{"compound": "NiVSi", "space_group": "No. 189", "system": "lattice parameters set to VRuSi values", "method": "vdW-DF-C09", "calculated bandgap [eV]": 0.00}
{"compound": "HgCdS2", "space_group": "No. 160", "system": "ε_biax = -1.2% in the (0001) plane", "method": "HSE06@PBE", "calculated bandgap [eV]": 1.03}
{"compound": "ilmenite-type LiAsO3", "space_group": "R-3", "method": "DFT (PBEsol)", "calculated bandgap [eV]": 3.77}
{"compound": "cubic hafnium(IV) oxide", "system": "4 GPa", "method": "HSEsol", "calculated bandgap [eV]": 5.34, "experimental value": "HfO2 (phase not stated) at ambient pressure: band gap 5.65 eV (300 K)"}
{"compound": "stishovite (silicon(IV) oxide)", "space_group": "No. 136", "system": "[100]–[001] shear strain: +3.6%", "method": "HSE06@PBE", "calculated bandgap [eV]": 7.81, "experimental value": "unstrained SiO2 (P42/mnm): optical gap 8.75 eV (single crystal, 290 K, optical absorption threshold)"}
{"compound": "SnSi7", "space_group": "No. 215", "method": "r2SCANh", "calculated bandgap [eV]": 0.81}
{"compound": "TiAl2SrO6", "space_group": "No. 123", "method": "DFT (PBE)", "calculated bandgap [eV]": 0.40}
{"compound": "SnPb2Se2Te", "space_group": "Immm", "method": "DFT (PBEsol)", "calculated bandgap [eV]": 0.00}
{"compound": "MgCdZnO3", "space_group": "Imm2", "system": "+3% uniaxial strain along [100], other dimensions held", "method": "DFT (PBE)", "calculated bandgap [eV]": 0.78}
{"compound": "Zr2SnPtS8", "space_group": "C2/m", "system": "+2.4% biaxial strain in the (100) plane", "method": "HSE06@PBE", "calculated bandgap [eV]": 1.26}
{"compound": "Ga3PAs2", "space_group": "No. 156", "system": "[1-100]–[0001] shear strain: +3.38%", "method": "GLLB-SC", "calculated bandgap [eV]": 1.39}
{"compound": "zinc silicon diphosphide", "space_group": "No. 122", "system": "lattice parameters set to ZnSiAs2 values", "method": "PBE+D3(BJ)", "calculated bandgap [eV]": 1.58, "experimental value": "unstrained ZnSiP2 (I-42d): band gap 2.07 eV (experimental pseudodirect gap quoted from Landolt-Börnstein)"}
{"compound": "Ti2CaBaO6", "space_group": "No. 123", "system": "ε_biax = -2.4% in the (110) plane", "method": "HSE03", "calculated bandgap [eV]": 2.87}
{"compound": "β-trisilicon tetranitride", "space_group": "No. 176", "system": "ε_biax = +1.2% in the (0001) plane", "method": "hybrid DFT (HSE06)", "calculated bandgap [eV]": 5.89, "experimental value": "unstrained Si3N4 (amorphous): band gap 5.0 eV (stoichiometric)"}
{"compound": "AlB5N4P2", "space_group": "No. 156", "method": "GFN1-xTB (tight binding)", "calculated bandgap [eV]": 0.00}
{"compound": "zinc metasilicate", "space_group": "No. 155", "system": "ε_biax = +1% in the (0001) plane", "method": "HSE06@PBE", "calculated bandgap [eV]": 5.09}